Calculated properties

GaInAl4Se6 (space group Cm) by r2SCAN+D3(BJ) -> average volume per atom 25.5 Å³/atom
Zn2Cd2La4SbP3O4 (space group Fmm2) by PBEsol -> average volume per atom 19.2 Å³/atom
Bi2Au7CdPd8 (space group Cm) by MACE-MPA-0 (machine-learned potential) -> average volume per atom 17.9 Å³/atom
TaW (space group R3) by r²SCAN -> average volume per atom 17.3 Å³/atom
HgMg3O2S2 (space group C2) by r²SCAN -> average volume per atom 17.5 Å³/atom
Cu4PdMg5 (space group P4/mmm) by PBEsol -> average volume per atom 15.2 Å³/atom
Zn2Pt2Ru5Cu (space group C2) by PET-OMAD-S (machine-learned potential) -> average volume per atom 13.5 Å³/atom
chalcopyrite SnCdSb2 by PBEsol -> average volume per atom 34.3 Å³/atom
PbO (space group Fm-3m) by WC -> average volume per atom 17.6 Å³/atom; vs experiment: PbO (P4/nmm): volume = 19.64 Å³/atom (2 K, diffraction)
Fe6Ga2B (space group P-62m) by PBEsol -> average volume per atom 11.0 Å³/atom
SiTeS (space group C2) by PET-OMat-S+D3(BJ) (machine-learned potential) -> average volume per atom 28.7 Å³/atom
VP4 (space group C2/c) by r²SCAN -> average volume per atom 15.7 Å³/atom
VO2 (space group C2/m) by r²SCAN -> average volume per atom 10.2 Å³/atom; vs experiment: VO2 (P21/c): volume = 9.79 Å³/atom (diffraction)
SnAu8 (space group I4/mmm) by PBEsol -> average volume per atom 17.6 Å³/atom
CrBaP2O7 (space group P-1) by SevenNet-0 (machine-learned potential) -> average volume per atom 13.8 Å³/atom; vs experiment: volume = 13.11 Å³/atom (diffraction)
Ga6InP3NSb3 (space group Cm) by PET-OMat-S (machine-learned potential) -> average volume per atom 23.4 Å³/atom
Al4GaP2Sb3 (space group Imm2) by HSE06 -> average volume per atom 25.4 Å³/atom
GaFeHf4 (space group P4/mcc) by PBEsol -> average volume per atom 18.5 Å³/atom
Sn2RhLa (space group Cmcm) by PET-OMat-S (machine-learned potential) -> average volume per atom 25.3 Å³/atom
ZnGeSbAs (space group I2_12_12_1) by PBEsol -> average volume per atom 25.2 Å³/atom
VTaGe (space group P-62m) by PBEsol -> average volume per atom 15.0 Å³/atom
tetragonal Fe2B (space group I4/mcm) by PBEsol -> average volume per atom 8.7 Å³/atom; vs experiment: volume = 9.24 Å³/atom (diffraction)
CsAgSe4 (space group P212121) by SevenNet-l3i5 (machine-learned potential) -> average volume per atom 33.2 Å³/atom; vs experiment: volume = 30.79 Å³/atom (diffraction)
TlAsP2Se6 (space group P2_1) by PBEsol -> average volume per atom 25.7 Å³/atom